## beta-cristobalite silicon(IV) oxide in Fd-3m, ε = +4.5% along [111], all other strain components zero
r2SCAN results
total energy per atom referenced to zero strain: 27.31 meV atom⁻¹
uniaxial normal stress (compression negative): 11.62 GPa

## Al2In2PAs3 in Cmm2, biaxially strained by +3% in the (001) plane
r2SCAN results
calculated energy gap: 1.29 eV

## HfSn3S3Se5 in P3m1, biaxially strained by +2% in the (0001) plane
HLE17 results
calculated energy gap: 1.06 eV

## Mo2Ba2CO5 in P4/mmm
MACE-MPA-0 (machine-learned potential) results
atomic volume: 14.4 Å³/atom

## C14H14PtO16 in P-1
LDA results
remark: doubtful: it includes the strain energy of another functional's geometry
ΔHf: -0.87 eV per atom

## calcium vanadium manganese phosphide (CaVMnP2) in I-4m2
rVV10 results
remark: doubtful: it relaxed to a cell whose proportions differ from the given one's by over 8%
ΔHf: -0.76 eV per atom

## Fe2MnPd in Fm-3m
PBEsol results
total magnetic moment per atom: 2.01 μB/atom

## rhombohedral molybdenum(IV) sulfide, +6.75% [11-20]/[0001] shear strain
DD-r2SCANH results
calculated energy gap: 1.47 eV

## SnGe4Si7 in Cm, biaxially strained by -2% in the (010) plane
r2SCAN results
total energy per atom referenced to zero strain: 11.30 meV atom⁻¹
average in-plane normal stress (+ tensile, − compressive): -4.171 GPa

## CoNiCl6 in P-31m, +1% uniaxial strain along [0001]
rev-vdW-DF2 results
remark: doubtful: the average over energy may be far from the value at the Fermi level itself, and can even change the other way
density of states within about 0.2 eV of the Fermi energy: 0.492 states/eV per atom

## C8H8I4 in P2_1/c
HSE06+D3(BJ) results
calculated minimum direct band gap: 3.543 eV
hole effective mass mh* harmonically averaged over directions: 1.181 mₑ

## Bi7PS12 in Pm
HSE06+D3 results
mean distance between the Bi site and its first-shell neighbors: 2.741 Å

## paramontroseite vanadium(IV) oxide, ε = +2% along [001], all other strain components zero
PET-OMat-S (machine-learned potential) results
remark: doubtful: it relaxed to a cell whose proportions differ from the given one's by over 8%
total energy per atom referenced to zero strain: 1.720 meV atom⁻¹
uniaxial normal stress (compression negative): 2.340 GPa

## Y4AgAl3 in Pmm2
PBEsol results
ΔHf: -0.38 eV per atom

## perovskite cadmium metatitanate in Pnma, +0.8% strain applied along the [001] axis
GW (G0W0@PBE) results
calculated minimum direct band gap: 3.605 eV
median photon energy hν for optical transitions: 6.804 eV
lab value: unstrained CdTiO3 (Pnma): band gap = 2.8 eV (powder, diffuse reflectance)

## Y4GeBiSe2 in Imma, under 1.5 GPa
r2SCAN results
unit cell dimension a: 8.353 Å
lattice parameter b: 8.382 Å
lattice parameter c: 11.84 Å
ρ: 6.372 g/cm3
average nearest-neighbor distance ⟨dNN⟩: 2.918 Å
shortest Se–neighbor distance in the first coordination shell: 2.905 Å

## Ga4AlPN6 in R3
HSE06 results
calculated minimum direct band gap: 2.642 eV
hole effective mass mh* harmonically averaged over directions: 1.149 mₑ

## Np-Rh-Zn compound Np2Rh2Zn in P4/mbm
PET-OMat-S (machine-learned potential) results
c44: 28.33 GPa
Hill-averaged Poisson ratio: 0.397
polycrystalline longitudinal elastic wave velocity vl: 3.370 km s⁻¹
polycrystalline transverse sound velocity: 1.395 km s⁻¹
Debye temperature ΘD from the average sound velocity: 173.5 K

## Al4CN2Se in I-42m
HSE06 results
atomic volume: 13.1 Å³/atom

## Mg-Sc-Al compound MgScAl6 in P4/mmm, biaxially strained by +0.5% in the (001) plane
rev-vdW-DF2 results
density of states within about 0.2 eV of the Fermi energy: 0.427 states/eV per atom
total energy per atom referenced to zero strain: 0.502 meV atom⁻¹
average in-plane normal stress (+ tensile, − compressive): 0.789 GPa

## Hf-Ir compound Hf3Ir in Pm-3n
r2SCAN results
density of states within about 0.2 eV of the Fermi energy: 1.099 states/eV per atom

## Rb-Al-In compound Rb4Al5In in Imm2, biaxially strained by +2% in the (001) plane
HSE06 results
calculated minimum direct band gap: 0.641 eV

## Ti-Cu-Al compound TiCu6Al5 in Cmmm
PET-MAD-S 1.6 (machine-learned potential) results
remark: doubtful: it relaxed to a cell whose proportions differ from the given one's by over 8%
Hill-averaged shear modulus GH: 40.32 GPa
Young's modulus E in the Hill approximation: 109.3 GPa
Hill-averaged Poisson ratio: 0.356
polycrystalline longitudinal elastic wave velocity vl: 5.519 km s⁻¹
polycrystalline transverse sound velocity: 2.609 km s⁻¹
Debye temperature ΘD from the average sound velocity: 370.0 K

## C18H10I2N2 in P2_1/c
rVV10 results
atomic volume: 11.3 Å³/atom